Calculated properties

PBE predicts that GeSc2Se2Te2 (I-4m2) has a calculated VBM–CBM gap of 0.15 eV. HSE06 predicts that ScYAl2O6 (P-3m1) (at 2.5 GPa) has a calculated VBM–CBM gap of 5.58 eV. HSEsol predicts that an ultrathin sheet of BiGe2SbS5 (+1.5% biaxial strain in its plane) has a calculated VBM–CBM gap of 0.88 eV. PBE predicts that Cs2Sn2Cl3Br3 (P-4m2) has a calculated VBM–CBM gap of 0.80 eV. Measurements on CsSnCl1.5Br1.5 (alloy, Pm-3m) find a band gap of 2.26 eV (diffuse reflectance). PBE+D3 gives Ag3AuCu2Sn2 (Pm) a calculated VBM–CBM gap of 0.00 eV. r2SCAN+rVV10 predicts that T′-La2PdO4 (I4/mmm) (at 4 GPa) has a calculated VBM–CBM gap of 0.00 eV. WC predicts that sulvanite copper niobium sulfide (P-43m) has a calculated VBM–CBM gap of 1.65 eV. PBE0@PBE predicts that an ultrathin sheet of InSbSe2Te (on the lattice of BiSbSe2Te) has a calculated VBM–CBM gap of 1.70 eV. r2SCAN+rVV10 gives WSnS3Te (P3m1) a calculated VBM–CBM gap of 0.00 eV. HSE06@PBE gives Hf2ZrGeSi2N8 (C2) (+2% uniaxial strain along [010]) a calculated VBM–CBM gap of 3.01 eV. RPBE predicts that B2 AlRu (Pm-3m) has a calculated VBM–CBM gap of 0.00 eV. In the lab, it shows a band gap of 0 eV (metallic, no gap). HSE06@PBE predicts that B2NP (P-6m2) (at 1 GPa) has a calculated VBM–CBM gap of 0.75 eV. PBE predicts that BaSnNb2O6 (P4/mmm) (-1% biaxial strain in the (001) plane) has a calculated VBM–CBM gap of 0.00 eV. HSE06@PBE gives In2GaAlAs4 (Fmm2) a calculated VBM–CBM gap of 0.75 eV. HSE06@PBE predicts that hexagonal gallium monophosphide (+3% biaxial strain in the (0001) plane, other dimensions held) has a calculated VBM–CBM gap of 1.56 eV. In the lab, GaP (P63mc) shows a band gap of 2.19 eV (nanostructure, film, 10 K, photoluminescence excitation). r2SCAN predicts that SrBaNb2O6 (P4/mmm) has a calculated VBM–CBM gap of 0.00 eV. GW (G0W0@PBE) gives c-zirconium(IV) oxide a calculated VBM–CBM gap of 4.72 eV. When ZrO2 (Fm-3m) is measured, the band gap is 5.7 eV (cubic). r2SCAN+rVV10+SOC predicts that TaNbC2 (P-6) (on the lattice of TaNbN2) has a calculated VBM–CBM gap of 0.00 eV. PBE predicts that an ultrathin sheet of Bi4Sb2Se9 has a calculated VBM–CBM gap of 0.61 eV. PBE predicts that RuIr (P-6m2) (+1% biaxial strain in the (10-10) plane) has a calculated VBM–CBM gap of 0.00 eV. PBE predicts that ZrRu3Si2Ge2 (Pm) has a calculated VBM–CBM gap of 0.00 eV. GLLB-SC predicts that wurtzite magnesium monoxide (P63mc) has a calculated VBM–CBM gap of 6.92 eV. Experiment gives MgO (Fm-3m) a band gap of 7.83 eV. LDA gives TaNbMo2Al12 (Pmmm) a calculated VBM–CBM gap of 0.00 eV. PBEsol gives kyanite (Al2SiO5) (P-1) (-3% uniaxial strain along [001]) a calculated VBM–CBM gap of 5.69 eV. As measured, unstrained Al2SiO5 (kyanite, P-1) has a band gap of 9.4 eV (300 K, normal-incidence specular reflectance).